Calculated properties

Within r2SCAN, YPb in Cmcm (remark: without LO-TO splitting) is found to have a highest phonon wavenumber at q = 0 (without LO–TO splitting) of 153 cm^-1.

Within PBEsol, Zn2Y2Cu2As3P in Cm ((001) in-plane biaxial strain of +2%, no out-of-plane cell relaxation) (remark: without LO-TO splitting) is found to have a highest phonon wavenumber at q = 0 (without LO–TO splitting) of 279 cm^-1.

Within HSE06, WAlO4 in C2/m (shear strain of +1.5% between the [100] and [010] directions) (remark: without LO-TO splitting) is found to have a highest phonon wavenumber at q = 0 (without LO–TO splitting) of 909 cm^-1.

Cu2GaAlTe2Se2 in C2 was studied in MACE-MPA-0 (machine-learned potential) (remark: without LO-TO splitting), where its highest phonon wavenumber at q = 0 (without LO–TO splitting) equals 299 cm^-1.

SrIrZn in Imma was studied in PET-OMat-S (machine-learned potential) (remark: without LO-TO splitting), where its highest phonon wavenumber at q = 0 (without LO–TO splitting) equals 182 cm^-1.

Within r2SCAN+rVV10, GaGeTe in C2/m (+2.25% strain applied along the [100] axis) (remark: without LO-TO splitting) is found to have a highest phonon wavenumber at q = 0 (without LO–TO splitting) of 294 cm^-1. Measurements on unstrained GaGeTe (alpha, trigonal layered, R-3m) find a highest zone-centre phonon of 296 cm⁻¹ (300 K, Raman scattering).

Within SevenNet-l3i5+D3(BJ) (machine-learned potential), LiRuF6 in P312 ((0001) in-plane biaxial strain of +2.4%, no out-of-plane cell relaxation) (remark: without LO-TO splitting) is found to have a highest phonon wavenumber at q = 0 (without LO–TO splitting) of 614 cm^-1.

Within SevenNet-l3i5 (machine-learned potential), AuAgCu in Imm2 (remark: doubtful: it relaxed to a cell whose proportions differ from the given one's by over 8%; without LO-TO splitting) is found to have a highest phonon wavenumber at q = 0 (without LO–TO splitting) of 156 cm^-1.

Within PET-OMat-S (machine-learned potential), MgHg3TeSe3 in Cm (remark: without LO-TO splitting) is found to have a highest phonon wavenumber at q = 0 (without LO–TO splitting) of 261 cm^-1.

Within PBEsol, ε-Au3In ((001) plane strained biaxially by +0.75%) (remark: without LO-TO splitting) is found to have a highest phonon wavenumber at q = 0 (without LO–TO splitting) of 154 cm^-1.

NiAs-type PtSn in P63/mmc ((11-20) plane strained biaxially by +1.6%) was studied in PBEsol (remark: without LO-TO splitting), where its highest phonon wavenumber at q = 0 (without LO–TO splitting) equals 176 cm^-1.

Within r2SCAN+D3(BJ)-ATM, KLaO2 in P63/mmc (remark: without LO-TO splitting) is found to have a highest phonon wavenumber at q = 0 (without LO–TO splitting) of 446 cm^-1.